Simulation summary

## La4SnPTe2 [P2/m]
LDA results
density of states within about 0.2 eV of the Fermi level: 0.385 states/eV per atom

## cubic perovskite calcium manganese oxide
HSE06 results
remark: not the ground state
largest spin moment on one atom: 2.603 μB
observed: CaMnO3 (perovskite, Pnma): ordered moment = 2.6 μB (for Mn, neutron diffraction)

## Li2SrO2 [P-3m1]
LDA results
volume: 12 Å³ per atom

## ordered VSnS1.5Se2.5 [P3m1], moments aligned ferromagnetically
r2SCAN+D3(BJ) results
remark: doubtful: it includes the strain energy of another functional's geometry
energy of formation: -0.7 eV per atom

## MoCr2C [Cmcm]
LDA results
remark: doubtful: it includes the strain energy of another functional's geometry
energy of formation: -0.1 eV per atom

## Cr2Ni21B6 [Fm-3m]
PBE results
energy of formation: -0.2 eV per atom

## CdTiGa2 [P4/mmm]
PBEsol results
elastic Debye temperature: 349.4 K

## 3R-silver indium oxide, -3% biaxial (11-20) strain at constant perpendicular cell length
LDA results
theoretical band gap: 0.4 eV
observed: unstrained AgInO2 (α, delafossite, R-3m): band gap = 1.92 eV

## auric chloride [P21/c], (001) biaxial strain, ε = +1%
HSE06+D3 results
longest distance from Au to its first shell of neighbours: 2.346 Å

## CsCl-type RhGa
LDA results
energy of formation: -0.7 eV per atom
observed: formation enthalpy = -0.759 eV per atom (give or take 0.024, by direct synthesis calorimetry)

## MgCu2HfTe4 [I-42m]
WC results
lowest optical phonon at the zone centre (negative if imaginary): 34.48 cm⁻¹

## In5GaP3Sb3 [Pmm2], keeping the In5GaAs3Sb3 lattice
PBEsol results
reflectance at 589 nm: 40.14 %
refractive index at 589 nm: 3.860
refractive index at 193 nm: 0.842
extinction coefficient at 193 nm: 2.062

## cadmium niobate [C2/m]
HSE06 results
mean distance from the Cd site to its 6 nearest neighbours: 2.322 Å

## Rb2Hg3Sn2S8 [P-1]
HSE06 results
remark: doubtful: it relaxed to a cell whose proportions differ from the given one's by over 8%
energy of formation: -0.6 eV per atom

## CoTi2Te4 [C2/m]
PBEsol+DMFT results
theoretical band gap: 0.0 eV

## C10H15N3O8 [P1], at 2 GPa
LDA results
remark: doubtful
hole mass (harmonic mean over directions): 5.030 m_e